Within r²SCAN, orthorhombic Ba2 Sr1 Zn2 (Cmmm) is found to have a modulus of rigidity of 6.2 GPa, a Young's modulus of 15.8 GPa, a Poisson's ratio σ of 0.28, a density ρ of 3.92 g/cm³, a modulus of hydrostatic compression of 10.5 GPa and a universal anisotropy index A^U of 3.6.

Within r²SCAN, orthorhombic Ga8 Ir3 La3 (Immm) is found to have a mean atomic volume of 19 Å^3/atom.

monoclinic Ag3 Cu1 Sr3 (C2/m) was studied in r²SCAN, where its strontium 4d density of states at the Fermi energy per eV per strontium atom equals 0.69, its copper 3d density of states at the Fermi energy per eV per copper atom equals 0.061 and its silver 4d density of states at the Fermi energy per eV per silver atom equals 0.031.

tetragonal Br5 Cd1 K2 Rb1 (I4/mcm) was studied in r²SCAN+rVV10 shifted to the HSE06 gap, where its long-wavelength refractive index equals 1.74, its clamped-ion dielectric permittivity ε(∞) equals 3.03, its refractive index at a wavelength of 589 nm equals 1.78, its double refraction at long wavelengths equals 0.022, its Δn at 589 nm equals 0.025 and its constringence equals 30.

Within r²SCAN+rVV10, monoclinic K3 Np2 Pu1 Te6 (C2/m) is found to have an average Bader volume of K of 22.4 Å³, an average Bader volume of Np of 24.1 Å³, an average Bader volume of Pu of 23.7 Å³ and an average Bader volume of Te of 50.1 Å³.

cubic Al1 Pt1 Sr1 (P2$_1$3) was studied in r²SCAN, where its distance between the nearest platinum and aluminum atoms equals 2.44 angstrom and its distance between the nearest strontium and platinum atoms equals 3.11 angstrom.

Within r²SCAN+rVV10, monoclinic Mg1 Pu2 Rb2 Se6 (C2/m) is found to have an electron band mass of 14.00 m₀.

Within r²SCAN, Ruddlesden-Popper SrGd$_2$Al$_2$O$_7$ is found to have a maximum local spin magnetic moment μ$_{spin}$ within a sphere of 6.85 Bohr magnetons.

Within r²SCAN, monoclinic K2 Na2 Nb2 O13 Sm4 (C2/c) is found to have a C$_{11}$ of 136 GPa, a C$_{12}$ of 53.7 GPa, a C$_{13}$ of 64.0 GPa, a C$_{22}$ of 207 GPa, a C$_{23}$ of 50.9 GPa and a C$_{33}$ of 170 GPa.

orthorhombic O6 Pu1 Rb1 Sb1 (Imma) was studied in r²SCAN, where its E above hull equals 64 meV/atom, its atomisation energy per atom equals 4.75 eV per atom, its density ρ equals 6.04 g/cm³ and its ΔH$_f$ (incl. SOC) equals -2.179 eV per atom.

Within r²SCAN, tetragonal Ce1 Li2 N1 P1 (I4/mcm) is found to have a mean atomic volume of 16 Å^3/atom.

Within r²SCAN+rVV10, monoclinic Cd1 Cl4 Pd1 (P2$_1$/c) is found to have a ΔH$_f$ of -1.0 eV per atom.

monoclinic Au1 Cd2 O6 Pu1 (C2/m) was studied in r²SCAN, where its E above hull equals 23 meV/atom, its atomisation energy per atom equals 4.22 eV per atom, its density ρ equals 8.54 g/cm³ and its ΔH$_f$ (incl. SOC) equals -1.672 eV per atom.

KTlPb2Br6 (R3) was studied in r²SCAN+rVV10, where its energy offset between the first and second valence bands equals 0.52 eV.

Within r²SCAN, monoclinic Cr1 Ru5 (Cm) is found to have an electronic density of states at the Fermi level N(E$_F$) of 0.79 per eV per atom.

monoclinic As1 Pd8 Te2 (C2/m) was studied in r²SCAN, where its ⟨q$_{Bader}$⟩(Pd) equals -0.10 e, its ⟨q$_{Bader}$⟩(As) equals 0.16 e and its ⟨q$_{Bader}$⟩(Te) equals 0.30 e.

triclinic Cu1 F5 Fe1 (P$\bar{1}$) was studied in r²SCAN with spin–orbit coupling, where its Cu orbital moment for magnetization along [−0.32 0.28 1] equals 0.030 Bohr magnetons, its Fe orbital moment for magnetization along [−0.32 0.28 1] equals 0.009 Bohr magnetons, its Cu orbital moment for magnetization along [−0.72 1 −0.55] equals 0.029 Bohr magnetons and its Fe orbital moment for magnetization along [−0.72 1 −0.55] equals 0.008 Bohr magnetons.

Ca2MgSi2 (P4/mbm) was studied in r²SCAN, where its bare conduction-electron plasma energy E$_p$ equals 3.20 eV, its smallest principal Drude plasma energy ħω_p equals 2.99 eV, its first (lowest) plasmon energy equals 13.47 eV, its solar absorptance α$_s$ (opaque) equals 56 %, its light transmittance τ$_v$ of a 10 nm layer equals 41 % and its hyperbolic bandwidth equals 0.00 eV.

tetragonal Pd7 Sb2 Y1 (I4/mmm) was studied in r²SCAN, where its reflectance (λ = 450 nm) equals 55 %, its reflectance (λ = 550 nm) equals 56 %, its reflectance (λ = 633 nm) equals 58 % and its reflectance (λ = 650 nm) equals 58 %.

tetragonal Pt2 Th1 (I4/mmm) was studied in r²SCAN, where its CIELAB lightness L* equals 77, its a* coordinate in CIELAB color space equals 1, its CIE b* equals 4 and its CIELAB chroma C* equals 4.

triclinic C$_{16}$H$_{32}$N$_6$NiO$_{14}$ (P$\bar{1}$) was studied in r²SCAN+rVV10, where its splitting between the top valence band and the next same-spin band equals 0.36 eV and its depth of the opposite-spin valence-band top below the VBM equals 0.11 eV.

tetragonal Cr1 Rh2 Ti3 (P4/mmm) was studied in r²SCAN, where its reflectance (λ = 450 nm) equals 50 %, its reflectance (λ = 550 nm) equals 49 %, its reflectance (λ = 633 nm) equals 53 % and its reflectance (λ = 650 nm) equals 54 %.

monoclinic Nb2 O12 P3 (C2/c) was studied in r²SCAN, where its volume-normalized absorption cross section of a small nanosphere in water (400–700 nm) equals 0.01 μm²/μm³ and its volume-normalized absorption cross section of a small nanosphere in water (700–1350 nm) equals 2.0 μm²/μm³.

Within r²SCAN+rVV10, monoclinic Ge5 Se1 Te4 (C2/m) is found to have a pressure derivative of the band gap of -76.0 meV/GPa, a calculated band-gap deformation potential dE_g/d ln V of 4.30 eV, a calculated change in the smallest direct energy gap per unit volumetric strain of 4.30 eV and a modulus of hydrostatic compression of 56.6 GPa. In the lab, Ge5 Se1 Te4 (alloy, R3m) shows a bulk modulus of 45 GPa (synchrotron powder XRD in a diamond anvil cell).